Calculated properties

When ZrSiN2 (P4/mmm) is calculated with MACE-MPA-0 (machine-learned potential), the volume is 11.3 Å³/atom.

We ran GGA-PBE on sinoite (disilicon dinitride oxide) (uniaxial [100] strain of -2%) and found that its volume is 12.0 Å³/atom. In the lab, unstrained Si2N2O (Cmc21) shows a volume of 11.82 Å³/atom (diffraction).

When InGaZnO4 (R3m) (-1.6% biaxial strain in the (0001) plane) is calculated with GGA-PBE, the volume is 11.9 Å³/atom.

When NbPtTe4 (P2/m) (at 3 gigapascals) is calculated with PBE+D3(BJ), the volume is 24.5 Å³/atom.